Computed values

K2Te (Fm-3m) by WC => volume 44.6 A^3/atom; vs measured: volume 45.15 Å³/atom (diffraction)
tetragonal NbZrBa2O6 (P4/mmm), +1% uniaxial deformation along [100] by MACE-MPA-0 (machine-learned potential) => volume 15.0 A^3/atom
IrCu3 (Fm-3m) by DFT (r2SCAN) => volume 12.4 A^3/atom
trigonal Ge2Si (P3m1), (0001) biaxial strain, ε = +4.5% by GFN1-xTB (tight binding) => volume 25.1 A^3/atom
rhombohedral Al4Ni3Pt (R3), P = 1.5 GPa by DFT-PBEsol => volume 12.6 A^3/atom
Ag2TaNbO6 (R3) by MACE-MPA-0 (machine-learned potential) => volume 12.7 A^3/atom
rhombohedral Ta3RuO8 (R-3) by SevenNet-0 (machine-learned potential) => volume 10.8 A^3/atom
monoclinic V3ZrO8 (C2/m), -3% uniaxial deformation along [010] by DFT-PBEsol => volume 10.3 A^3/atom
Sr2RuO2S2 (Imm2), +2% biaxial strain in the (001) plane by DFT-PBEsol => volume 18.3 A^3/atom
monoclinic Ni3GeSi2 (Pm), -2% uniaxial deformation along [001] by DFT (LDA) => volume 11.5 A^3/atom
t-selenium by r²SCAN+D3(BJ) => volume 27.0 A^3/atom; vs measured: volume 27.10 Å³/atom (diffraction)
CuAu-ordered Ga0.5Al0.5As (P-4m2) by PET-MAD-S 1.6 (machine-learned potential) => volume 22.9 A^3/atom
orthorhombic CuCsI3 (C222_1) by DFT-PBEsol => volume 36.1 A^3/atom
rhombohedral ordered MgS0.5Se0.5 (R-3m), (11-20) biaxial strain, ε = +1.2% by PET-OMat-S (machine-learned potential) => volume 19.7 A^3/atom
2H-WSSe, (0001) biaxial strain, ε = -2% by PBE+D3(BJ) => volume 17.9 A^3/atom
FeTi2S2Se2 (C2/m), at 10 GPa by DFT-PBE => volume 15.2 A^3/atom